Within PBEsol, HInO2 (Pmn21) is found to have a lattice constant a of 3.293 Å, a lattice constant b of 4.555 Å, a lattice constant c of 5.295 Å, a density of 6.182 g/cm³, a mean distance to the nearest neighbour of 1.433 Å and a shortest distance between two atoms of 1.086 Å. In experiments on it, a = 3.27, b = 4.56, c = 5.26 Å (diffraction, on the paper's own axes) and the density is 6.25 g/cm³ (X-ray density). Within SevenNet-l3i5 (machine-learned potential), hexagonal Zr3Cu3AuPb2 (P-62m, No. 189) is found to have an elastic constant C44 of 25.96 GPa and a highest zone-centre vibration of the computed cell of 212.0 cm⁻¹. Within PBE+rVV10L, the (11-20) surface of CdHgTe2 (P3m1) (11.7 Å film) (remark: doubtful: it includes the strain energy of another functional's geometry) is found to have a surface energy of 0.23 J/m². The (11-20) surface of trigonal SnSi4C3Ge2 (P3m1, No. 156) (5.2 Å slab) was studied in PBE+D3(BJ), where its work function equals 4.73 eV. Within r²SCAN+D3(BJ), the (100) surface of tetragonal BaLi2GeS4 (I-42m, No. 121) (6.7 Å slab) is found to have an electron affinity of 3.25 eV. Within WC, the (110) surface of B2 TiZn (Pm-3m) (8.8 Å film) (remark: doubtful: it includes the strain energy of another functional's geometry) is found to have a surface energy of 2.08 J/m². Within PBE+D3(BJ), lead incorporated on the aluminum sublattice (PbAl) (site 3 of 3) in monoclinic GaAl3As4 (P2/m, No. 10) (site fraction 1/12) (remark: doubtful: it includes the strain energy of another functional's geometry) is found to have a substitution energy of 1.44 eV. Within PBE, a neutral H interstitial in GaAl2P3 (Imm2) (30-atom cell) is found to have a largest shift of a host atom of 0.913 Å. Within PBEsol, SnGeO4 (Pnc2) is found to have a density of 6.668 g/cm³, a mean distance to the nearest neighbour of 1.898 Å, a lattice constant a of 5.016 Å, a lattice constant b of 4.567 Å, a lattice constant c of 5.551 Å and a mean distance from Sn to its 6 nearest neighbours of 2.056 Å. Within PBE, the (11-20) surface of trigonal CdHgZnS3 (P3m1, No. 156) (4.0 Å slab) (remark: doubtful: it includes the strain energy of another functional's geometry) is found to have a surface energy of 0.20 J/m². Within r²SCAN, the (100) surface of orthorhombic PdNiGe2 (Pmn21, No. 31) (7.0 Å slab) (remark: doubtful: it includes the strain energy of another functional's geometry) is found to have a surface energy of 1.37 J/m². Within PBE+D3(BJ), monoclinic HfCl4 (hafnium tetrachloride) (P2/c, No. 13) is found to have a volume of 27.3 Å³ per atom. As measured, HfCl4 (P2/c) has a volume of 27.35 Å³/atom (diffraction).